Calculated properties

Compound & Symmetry & Case & lab value & Functional & Remark & Result \\
\hline
NiAl & Pmmn & - & - & WC & - & DOS within ~0.2 eV of E_F 0.496 states/eV per atom; average Fermi velocity 5.004 10⁵ m/s \\
PbRbSbBr4Cl2 & No. 5 & - & - & DFT-r2SCAN & - & electron effective mass m* 0.72 m0 \\
In4TeSeS2 & No. 160 & - & - & r2SCAN+D3(BJ) & without LO-TO splitting & highest phonon wavenumber at q = 0 (without LO–TO splitting) 262 cm-1 \\
B2NP & P3m1 & - & - & MACE-MPA-0 (machine-learned potential) & - & bulk modulus B_0 187 GPa \\
CaMgZnAl & F-43m & at 1.5 GPa & - & DFT-r2SCAN & - & unit cell dimension a 6.890 Å; crystal density 3.183 g cm⁻³; average distance from each atom to its closest neighbor 2.984 Å \\
Si & No. 206 & (110)-plane biaxial strain: +1.5%, cell clamped out of plane & unstrained Si (diamond cubic, Fd-3m): highest zone-centre phonon 520 cm⁻¹ (single crystal, micro-Raman) & DFT-r2SCAN & doubtful: differences from other cells or methods may come from unequal k-meshes, smearings or other settings; without LO-TO splitting & highest phonon wavenumber at q = 0 (without LO–TO splitting) 442 cm-1 \\
Hf3MgO4 & No. 221 & - & - & DFT-HSE06 & - & V/N 12 Å^3/atom \\
VKBr5Cl & No. 44 & - & - & DFT-PBEsol & - & highest Γ-point phonon frequency of the simulation cell 320.7 cm-1 \\
CdZn2HgSeTe3 & Cm & - & - & DFT-HSE06 & without LO-TO splitting & highest phonon wavenumber at q = 0 (without LO–TO splitting) 180 cm-1 \\
Al2GeSe & I-42d & +3% biaxial strain in the (001) plane, other dimensions held & - & DFT (LDA) & - & strain energy per atom 16.94 meV atom⁻¹; average in-plane stress (tensile positive) 3.730 GPa \\
wurtzite GaP & - & (11-20) biaxial strain, ε = -1.5% & - & DFT-r2SCAN & - & strain energy per atom 5.842 meV atom⁻¹; average in-plane stress (tensile positive) -3.052 GPa \\
HfTaSi & P4/nmm & - & - & PET-OMat-S (machine-learned potential) & - & V/N 18 Å^3/atom \\
Mg2SrTeO6 & No. 148 & - & - & DFT-HSE06 & - & theoretical band gap E_g 5.0 eV \\
GaGd3C & No. 221 & - & - & DFT-r2SCAN & - & V/N 24 Å^3/atom \\
InScYN3 & No. 44 & - & - & DFT-PBEsol & - & bulk modulus B_0 182 GPa \\
Zn2Pd & No. 225 & lattice parameters set to PdAl2 values & - & DFT-PBEsol & - & lowest q = 0 optical phonon frequency ν_opt (minus sign if imaginary) 151.0 cm-1 \\
Ga2In2Ba & No. 139 & (110) biaxial strain, ε = +1.2% & - & PET-MAD-S 1.6 (machine-learned potential) & - & lowest q = 0 optical phonon frequency ν_opt (minus sign if imaginary) 60.17 cm-1 \\
LaZrCu2Sb2 & P-3m1 & - & - & AM05 & - & V/N 21 Å^3/atom \\
AlIn3P3As & No. 160 & - & - & SevenNet-0 (machine-learned potential) & without LO-TO splitting & highest phonon wavenumber at q = 0 (without LO–TO splitting) 392 cm-1 \\
PbMnSeTe & No. 31 & - & - & r2SCAN+rVV10 & not the ground state & crystal density 6.527 g cm⁻³; average distance from each atom to its closest neighbor 2.700 Å; unit cell dimension a 4.457 Å; b-axis lattice constant 11.21 Å; c-axis lattice parameter 4.774 Å; ⟨d_NN⟩ (Mn site, 3-fold coordination) 2.550 Å \\
H4SnNCl3 & No. 146 & at 4.5 GPa & - & DFT (LDA) & without LO-TO splitting & highest phonon wavenumber at q = 0 (without LO–TO splitting) 3269 cm-1 \\
Ga2RhMg3 & No. 71 & under uniaxial strain of +1% in the [100] direction & - & DFT-r2SCAN & - & lowest q = 0 optical phonon frequency ν_opt (minus sign if imaginary) 83.05 cm-1 \\
CdInGa4 & I-4m2 & - & - & DFT-PBEsol & - & V/N 20 Å^3/atom \\
SnHgZn2S4 & No. 25 & - & - & DFT-HSE06 & - & E_f -0.4 eV/atom \\